DFT results

cubic Na₂S (at a pressure of 2 GPa) was studied in B3LYP, where its computed smallest direct gap equals 4.213 eV.

GeO₂ (I4₁/amd, no. 141) was studied in r2SCAN (remark: doubtful: it includes the strain energy of another functional's geometry), where its total energy with respect to the rutile-type structure equals 83.38 meV/atom.

beta-Sn (biaxial ε_∥ = +1%, (001) plane) was studied in PBEsol, where its atomic volume equals 27.2 Å3/atom. In the lab, unstrained Sn (I41/amd) shows a volume of 27.06 Å³/atom (298 K, diffraction).

zinc-blende BeSe (F-43m) (+1.5% uniaxial strain along [111]) was studied in PET-OMAD-S+D3(BJ) (machine-learned potential), where its strain energy per atom equals 1.744 meV/atom and its axial stress under uniaxial loading (tensile positive) equals 2.311 GPa.

Within PW91, NaLi₃Br₄ (Pm3̄m, no. 221) (remark: doubtful: it includes the strain energy of another functional's geometry) is found to have a ΔH_mix relative to NaBr (Fm3̄m) and LiBr (Fm3̄m) of 25.11 meV/atom.

NaCl-type NaBr (biaxial ε_∥ = -1.5%, (110) plane) was studied in GW (G0W0@PBE), where its computed band-gap energy equals 6.63 eV. In experiments on unstrained NaBr (Fm-3m), the band gap is 7.1 eV.

Within PET-OMAD-S (machine-learned potential), TiAlN₂ (I4̄2d, no. 122) is found to have a Voigt–Reuss–Hill shear modulus of 77.14 GPa, a VRH Young's modulus of 204.4 GPa, a second-order elastic constant C11 of 260.2 GPa, a second-order elastic constant C12 of 164.1 GPa, a second-order elastic constant C13 of 162.3 GPa and a second-order elastic constant C33 of 251.7 GPa. In the lab, Ti0.5Al0.5N (alloy) shows a Young's modulus of 450 GPa (film, sputtered coating, approximate value, residual stress -1.5 GPa).

Within PET-OMAD-S (machine-learned potential), NaInO2 (R-3m) is found to have an atomic volume of 12.5 Å3/atom.

Within PBEsol, rock-salt KI is found to have a computed band-gap energy of 3.86 eV. In the lab, it shows a band gap of 6.2 eV (B1 (NaCl-type)).

Within PBE, body-centered cubic W is found to have a density of states within about 0.2 eV of the Fermi energy of 0.447 states/eV per atom, an average Fermi velocity of 8.374 10⁵ m/s, a Voigt–Reuss–Hill shear modulus of 150.7 GPa, a VRH Young's modulus of 388.6 GPa, a second-order elastic constant C11 of 520.8 GPa and a second-order elastic constant C12 of 200.6 GPa. Experimentally, it has a shear modulus of 160.2 GPa (295 K, Voigt-Reuss-Hill average of ultrasonic elastic constants), a Young's modulus of 405 GPa (wire), a C11 of 501 GPa (bcc, single crystal, 298 K) and a C12 of 203 GPa (bcc, single crystal).

anti-CdI2-type Ta₂C (uniaxial strain ∥ [0001]: +2%) was studied in MACE-MPA-0 (machine-learned potential), where its strain energy per atom equals 6.882 meV/atom and its axial stress under uniaxial loading (tensile positive) equals 7.870 GPa.

Within MS2, MoSiC₂ (P6₃mc, no. 186) (lattice fixed to that of ZrSiC₂) (remark: doubtful) is found to have a density of states within about 0.2 eV of the Fermi energy of 0.382 states/eV per atom.

Within LDA, 2H-ZnS (ε_biax = +3% in the (0001) plane, all other strains zero) is found to have a computed smallest direct gap of 1.950 eV. Experiment gives unstrained ZnS (P63mc) a band gap of 3.87 eV.

Cu₂IBr (P4̄m2, no. 115) was studied in r2SCAN (remark: doubtful: it includes the strain energy of another functional's geometry), where its ΔH_mix relative to CuBr (F4̄3m) and CuI (F4̄3m) equals 7.621 meV/atom.

Within PBEsol, K₂O₆BrCl (R3m, no. 160) is found to have a directionally averaged hole effective mass (harmonic mean) of 2.099 mₑ, a Voigt–Reuss–Hill shear modulus of 12.01 GPa, a VRH Young's modulus of 29.55 GPa, a second-order elastic constant C11 of 43.01 GPa, a second-order elastic constant C12 of 13.40 GPa and a second-order elastic constant C13 of 11.96 GPa.

HfZrTiN3 (I4mm) was studied in PBE, where its atomic volume equals 11.4 Å3/atom.